crystal  space group  system  theory  mean atomic volume [A^3/atom]  experiment
ordered Cd0.5Zn0.5O  I4_1/amd  under 5 GPa pressure  PET-MAD-S 1.6 (machine-learned potential)  11.1  -
Pb2AlTaO6  Fm-3m  -  PBEsol  12.0  -
R-Nb2O5  -  +2% isotropic strain within the (010) plane  PBEsol  14.2  unstrained Nb2O5 (C2/m): volume = 14.64 Å³/atom (diffraction)
KHf2Cl6  P-31m  -  PET-OMat-S (machine-learned potential)  28.1  -
Au9AlSn2  P4/mmm  -  N12  18.1  -
chalcopyrite CdGeP2  I-42d  +0.8% biaxial strain in the (110) plane  HSE06  22.7  unstrained CdGeP2 (I-42d): volume = 22.15 Å³/atom (diffraction)
NbMoB2  Amm2  -  AM05  10.6  -
BaSiO3  P2_12_12_1  -  rigid-ion Morse (force field)  16.5  -
In2Al4P5Sb  P3m1  -  r2SCAN  23.5  -
NbMoCu3Al3  Pmm2  -  PBEsol  14.1  -
montroydite (HgO)  Pnma  -0.8% biaxial strain in the (010) plane  r2SCAN+D3(BJ)  16.1  unstrained HgO (Pnma): volume = 16.07 Å³/atom (diffraction)
TiW2Al6  C222  under 12 GPa pressure  PBEsol  14.4  -
ordered ZnSe0.5Te0.5  R3m  R3m site ordering, fraction of unlike pairs = 25%  PET-OMat-S (machine-learned potential)  26.6  -
In6P3AsSb2  P3m1  -  r2SCAN  29.2  -
Zr3TiNb2Ge4  Amm2  -  PBEsol  17.5  -
MnCo2  Fd-3m  -  TM  11.8  -